Simulation summary

Crystal  Symmetry  System  Theory  Remark  Result  experimental value
Heusler Co2MnGa  Fm-3m  -  PBEsol  -  magnetic moment per atom 1.0 μB per atom  saturation moment per atom = 1.01 μB (L21, spontaneous magnetisation at 4.2 or 5 K)
ZrCl4  C2/c, monoclinic  -  PBE+D3(BJ)  doubtful  volume per atom 28 Å³ per atom  ZrCl4 (P2/c): volume = 27.82 Å³/atom (diffraction)
AlSc2N3  Immm, orthorhombic  -  MACE-MPA-0 (machine-learned potential)  -  compression modulus 219 GPa  -
FeAl  Pm-3m  +1.2% biaxial strain in the (001) plane  PBEsol  -  magnetic moment per atom 0.4 μB per atom  -
wurtzite GaAs  P63mc, hexagonal  +0.75% uniaxial strain parallel to [0001]  bond-order (force field)  -  lowest ω_opt(Γ) (< 0 if imaginary) 93.55 cm-1  -
Ge2SbGaTe5  P3m1, trigonal  +1.5% equibiaxial strain in (0001), other strain components zero  rev-vdW-DF2  -  mean nearest-neighbour (NN) spacing 2.947 angstrom; shortest Te–X distance (X in the first shell) 2.804 angstrom; maximum first-shell Te–neighbour separation r_max 3.206 angstrom  -
diamond cubic Si  Fd-3m  -  PBEsol  -  G_H 61.22 GPa; VRH Young's modulus 150.8 GPa; C11 156.2 GPa; C12 62.37 GPa; C44 73.17 GPa  shear modulus = 65 GPa (single crystal, approximate), Young's modulus = 179 GPa (single crystal, 298 K, whisker), C11 = 165.7 GPa (single crystal, 298 K, adiabatic), C12 = 64 GPa (cubic, single crystal, 298 K, adiabatic), C44 = 79.62 GPa (diamond, 298 K, p-type, 410 ohm cm, ultrasound)
InGaAl2O6  R3  +1% biaxial strain in the (0001) plane  PBE+D3(BJ)  -  calculated minimum direct band gap 2.822 eV  -
Ti2SnSr3O9  Cmmm, orthorhombic  +2.4% isotropic strain within the (001) plane  MACE-MPA-0 (machine-learned potential)  -  volume per atom 13 Å³ per atom  -
Se2S  C2, monoclinic  -2% isotropic strain within the (001) plane  PBE+D3(BJ)  -  calculated minimum direct band gap 0.833 eV  -
InScN2  P4/mmm, tetragonal  under uniaxial strain of +1.5% in the [001] direction, other dimensions fixed  PET-OMat-S+D3(BJ) (machine-learned potential)  -  lowest ω_opt(Γ) (< 0 if imaginary) 154.4 cm-1  -
15R-ZnS  -  -  mBJ  -  orientationally averaged effective hole mass (harmonic average) 0.591 m_e  ZnS (phase not stated): hole mass = 0.59 m_e
Bi3K4  Cmcm, orthorhombic  -  PET-OMat-S (machine-learned potential)  without LO-TO splitting  highest-frequency Γ mode without LO–TO splitting 123 cm-1  -
GaSe  -  2D slab  PBE  -  valence band maximum below the vacuum level 5.8 eV  -
V2STe2  P3m1, trigonal  -3.6% equibiaxial strain in (0001), other strain components zero  PBE  -  average in-plane stress (tensile positive) -9.065 GPa  -
Ta3Se2S4  -  2D slab  PBE  -  N(E) within ~0.2 eV of E_F 0.766 states/eV per atom; average two-dimensional elastic modulus E_2D 98.64 N/m  -